Simulation summary

At the DFT (PBE) level, MnP-type VS shows a volume of 13.6 Å³ per atom. In experiments on VS (Pnma), the volume is 14.11 Å³/atom (diffraction).

According to DFT (PBE), InLiAg₆S₄ (I222) has a mean electron mass of 1.36 electron masses.

At the HSE06@PBE level, a sheet of InGaSe2 (R3m) (4 layers) (remark: doubtful) shows an electron affinity of 4.74 eV.

At the DFT (PBEsol) level, TiHfN (Cmmm) (remark: without LO-TO splitting) shows a top optical phonon of 617 cm⁻¹.